We ran LDA on VSi (Fm-3m) and found that its mean atomic volume is 13.8 Å^3/atom.
We ran SevenNet-l3i5+D3(BJ) (machine-learned potential) on Ti2BiNaO6 (P4mm) (+1% biaxial strain in the (001) plane) and found that its mean atomic volume is 12.3 Å^3/atom.
We ran r²SCAN on Li2TiSiO5 (P4/nmm) (+1.5% biaxial strain in the (001) plane) and found that its mean atomic volume is 10.1 Å^3/atom.
We ran PBEsol on Ti3Si (P4_2/n) and found that its mean atomic volume is 15.8 Å^3/atom.
We ran PBEsol on cubic perovskite TiCaO3 and found that its mean atomic volume is 11.4 Å^3/atom. Experiment gives TiCaO3 (Pnma) a volume of 11.18 Å³/atom (diffraction).
When HfScLa2 (Pmm2) is calculated with LDA, the mean atomic volume is 26.3 Å^3/atom.
We ran PBEsol on ZnSbAsO (P4/nmm) (at 3 GPa) and found that its mean atomic volume is 16.1 Å^3/atom.
We ran GFN1-xTB (tight binding) on Ni3PtSi4 (Cmc2_1) (+0.8% uniaxial strain along [010]) (remark: doubtful: it relaxed to a cell whose proportions differ from the given one's by over 8%) and found that its mean atomic volume is 14.6 Å^3/atom.
When Zn4W3Zr3 (Amm2) is calculated with PBE, the mean atomic volume is 17.2 Å^3/atom.
We ran GFN1-xTB (tight binding) on ordered Ga0.875Al0.125P (P-4m2) (+2.4% biaxial strain in the (001) plane) and found that its mean atomic volume is 22.9 Å^3/atom.
When Bi5SbTe6 (P3m1) is calculated with GFN1-xTB (tight binding), the mean atomic volume is 30.0 Å^3/atom.
We ran LAK on B2 LiMg (Pm-3m) and found that its mean atomic volume is 20.3 Å^3/atom.
When ordered In0.5Ga0.5N (P3m1) (at 6 GPa) is calculated with LDA, the mean atomic volume is 12.8 Å^3/atom.
When Lu2O3 (R-3c) is calculated with r²SCAN, the mean atomic volume is 13.7 Å^3/atom. As measured, Lu2O3 (I213) has a volume of 13.94 Å³/atom (diffraction).
We ran PET-OMAD-S (machine-learned potential) on ZnSnSb2 (I-42d) and found that its mean atomic volume is 30.9 Å^3/atom.
We ran PBEsol on Pb3FeS4 (Cmmm) and found that its mean atomic volume is 22.6 Å^3/atom.